According to r2SCAN+rVV10, Pd5AgS in P4/mmm has a volume per atom of 15 Å3/atom. According to r²SCAN, CuNiZn2 in P4/mmm has a volume per atom of 12 Å3/atom. According to HSE06, Ta7Mo in Cmmm ((010) plane strained biaxially by -2.4%) has a volume per atom of 17 Å3/atom. According to PET-MAD-S 1.6+D3(BJ) (machine-learned potential), Cs2Na2Mg4As3P in I4mm (at 2 GPa) has a volume per atom of 26 Å3/atom. At the MACE-MPA-0 (machine-learned potential) level, TaPt2 in Immm (at 6 GPa) shows a volume per atom of 16 Å3/atom. In the lab, TaPt2 (Cmcm) at ambient pressure shows a volume of 15.90 Å³/atom (diffraction). At the HSE06 level, Sc2GaAlN4 in P4/mmm (at 3 gigapascals) shows a volume per atom of 10 Å3/atom. According to PET-MAD-S 1.6 (machine-learned potential), SrNiSeO6 in P312 (at 4 GPa) has a volume per atom of 12 Å3/atom. According to MS1, Ba2Ca3Bi2O2 in P-4m2 has a volume per atom of 29 Å3/atom. At the LDA level, Cd3SSe2 in I-4m2 shows a volume per atom of 26 Å3/atom. According to r²SCAN, Na3TaSeS3 in Cm has a volume per atom of 29 Å3/atom. At the PET-OMAD-S (machine-learned potential) level, RhAl3 in C2/c shows a volume per atom of 14 Å3/atom. According to r2SCAN+rVV10, Ti2V3Ni in R-3m has a volume per atom of 14 Å3/atom. At the r2SCAN+D3(BJ) level, In4Se3S in R3m (+0.5% uniaxial strain along [11-20]) shows a volume per atom of 29 Å3/atom. According to PBEsol, Mo2CrMn3 in R-3m ((0001) plane strained biaxially by +1%) has a volume per atom of 12 Å3/atom. According to PBEsol, Zr4AgGa in I422 (uniaxial strain ∥ [100]: -1.6%) has a volume per atom of 20 Å3/atom. At the HSE06 level, ScAuAg in P4/mmm shows a volume per atom of 19 Å3/atom. According to TM, SrGeF6 (strontium hexafluorogermanate) in Fm-3m has a volume per atom of 19 Å3/atom. According to PBEsol, NbP2 in C2/m (+3.6% uniaxial strain along [010]) has a volume per atom of 16 Å3/atom. At the PET-OMat-S (machine-learned potential) level, Ni (nickel) in Pm-3n shows a volume per atom of 11 Å3/atom. Experimentally, Ni (Fm-3m) has a volume of 10.94 Å³/atom (diffraction). According to PET-MAD-S 1.6+D3(BJ) (machine-learned potential), La2O3 (lanthanum oxide) in P42/mcm has a volume per atom of 18 Å3/atom. As measured, La2O3 (Ia-3) has a volume of 18.62 Å³/atom (diffraction). According to OFR2, Zr2AuZn in Pmmm has a volume per atom of 19 Å3/atom. According to r²SCAN, BaSrCdTeO6 in Cm has a volume per atom of 14 Å3/atom. According to PBEsol, Mg5CdO6 in P-6m2 has a volume per atom of 12 Å3/atom. According to r²SCAN, TiNiCuSi2 in I-4m2 has a volume per atom of 13 Å3/atom.